We ran r²SCAN on YTaB4 [P6/mmm] and found that its V/N is 10.3 A^3/atom.

When Ni4Nb2O9 [Pbcn] is calculated with r2SCAN+U, the V/N is 10.6 A^3/atom. As measured, it has a volume of 10.57 Å³/atom (diffraction).

When La4Ni3FeO12 [P-1, triclinic] is calculated with r²SCAN, the V/N is 11.4 A^3/atom.

We ran r²SCAN on Rh2VSn [I4/mmm] and found that its V/N is 15.2 A^3/atom. Experimentally, it has a volume of 15.04 Å³/atom (diffraction).

We ran r²SCAN on MnPt11Ge24 [P2/m, monoclinic] and found that its V/N is 17.6 A^3/atom.

When Mg3CdZn12S16 [I-43m, cubic] is calculated with r²SCAN, the V/N is 20.4 A^3/atom.

We ran r²SCAN on Na15TlPt8H16F64 [C2] and found that its V/N is 11.7 A^3/atom.

We ran r²SCAN on antiperovskite Sr3PbO [Pm-3m] and found that its V/N is 27.6 A^3/atom. Measurements on Sr3PbO (Pm-3m) find a volume of 27.32 Å³/atom (diffraction).

We ran r2SCAN+rVV10 on antiperovskite Ti3AlC and found that its V/N is 14.4 A^3/atom.

When Ca2Au6Sn [P-3m1, trigonal] is calculated with r²SCAN, the V/N is 21.6 A^3/atom.

We ran r2SCAN+rVV10 on K2CdO2 [Pbcn] and found that its V/N is 18.7 A^3/atom. In the lab, it shows a volume of 19.20 Å³/atom (diffraction).

When In4As3P [P-43m] is calculated with r²SCAN, the V/N is 27.8 A^3/atom.